DFT results

At the r2SCAN level, ordered Al0.5Ga0.5N in R3m shows a volume of 10.9 Å³ per atom. At the PBEsol level, CoNiHg2 in P4/mmm (remark: not the ground state; doubtful: it relaxed to a cell whose proportions differ from the given one's by over 8%) shows a bulk modulus of 143 GPa. At the HSEsol level, AuRuLa4 in Cmmm shows a calculated band gap of 0.00 eV. At the PBEsol level, AlIn2Sb3 in C2221 shows an energy of formation of -0.09 eV per atom. According to MACE-MPA-0 (machine-learned potential), Pt3ZrB in Pm-3m has a lowest optical phonon at the zone centre (negative if imaginary) of -88.16 cm⁻¹. At the PET-OMat-S (machine-learned potential) level, Hf3Si2 in P4/mbm (biaxially strained by +1% in the (001) plane, cell otherwise fixed) (remark: without LO-TO splitting) shows a top optical phonon of 386 cm⁻¹. According to r2SCAN, kotulskite (palladium monotelluride) (remark: without LO-TO splitting) has a top optical phonon of 167 cm⁻¹. According to r2SCAN, AgPd3Al3 in Imm2 has a density of 7.994 g/cm³, a mean distance to the nearest neighbour of 2.583 Å, a lattice constant a of 2.983 Å, a lattice constant b of 3.548 Å, a lattice constant c of 19.95 Å and a mean distance from Ag to its 12 nearest neighbours of 2.880 Å. According to CHGNet 0.3.0 (machine-learned potential), TaAu5 in C2/m (+3% biaxial strain in the (001) plane, other dimensions held) (remark: doubtful: it relaxed to a cell whose proportions differ from the given one's by over 8%; without LO-TO splitting) has a top optical phonon of 130 cm⁻¹. According to HSE06, ordered TiTa0.5Nb0.5C2 in Pmm2 has a density of states within about 0.2 eV of the Fermi level of 0.242 states/eV per atom. At the r2SCAN level, GeSiC2 in P-4m2 (at 2 GPa) shows a change in volume of -0.933 %. According to MACE-MPA-0 (machine-learned potential), BaEuRu2Ir2Ge4 in C222 has a volume of 20.3 Å³ per atom. According to PBEsol, AuScGe in P63mc (remark: doubtful) has a resistivity from phonons at 300 K (in the basal plane) of 39.84 μΩ cm, a resistivity from phonons at 300 K (along c) of 112.0 μΩ cm, an electron-phonon coupling constant λ of 0.276 and an electrons' mean free path at 300 K of 52.87 nm. Experimentally, it has a resistivity of 60 μΩ cm (polycrystal, 300 K). At the PBEsol level, BiLiS2 in R-3m ((0001) plane strained biaxially by +0.75%) shows an energy relative to the unstrained cell of 0.753 meV/atom and a mean in-plane stress, positive in tension of 0.801 GPa. According to GW (G₀W₀@HSE06), rhombohedral barium metatitanate (+1.5% uniaxial deformation along [11-20], cell otherwise fixed) has a calculated smallest direct gap of 4.727 eV. As measured, unstrained BaTiO3 (P4mm) has a smallest direct gap of 3.05 eV (298 K, optical absorption). At the HSE12s level, Al3VZr2 in R-3m (+1.2% axial strain in the [0001] direction) shows a calculated band gap of 0.00 eV.